crystal	space group	system	functional	V/N [Å³ per atom]	experimental value
Cu₅W	P6₃22, #182	at 9 GPa	EAM (force field)	11.7	-
tetragonal stannous oxide	-	-	vdW-DF-cx	17.9	volume = 18.13 Å³/atom (296 K, diffraction)
eta-AuSn4	Ccce	-	r²SCAN	25.5	AuSn4 (Aea2): volume = 24.84 Å³/atom (diffraction)
vacancy-ordered double perovskite cesium hexachlorotitanate	-	-	SevenNet-l3i5 (machine-learned potential)	32.9	volume = 29.64 Å³/atom (diffraction)
Mg₂PbTe₄Zn	R3m, #160	-	GGA-PBE	36.2	-
CrBr2	P-1	+0.5% biaxial strain in the (001) plane	PBE+D3(BJ)	25.8	-
Cd₂SeTe	R3̄m, #166	-	GGA-PBEsol	24.7	-
Al₂N₃Y	P3m1, #156	-	PET-OMat-S (machine-learned potential)	13.0	-
CoNiPt₂Si₄	Pm, #6	at 1.5 GPa	GGA-PBEsol	13.2	-
AlInSb₆Sc₄	Cm, #8	-	GGA-PBE	35.3	-
layered LiCoO2	R-3m	-	DFT-LDA	7.6	volume = 8.06 Å³/atom (diffraction)
N₄Si₂Zr	R3m, #160	+2.4% biaxial strain in the (0001) plane	PET-OMat-S (machine-learned potential)	10.8	-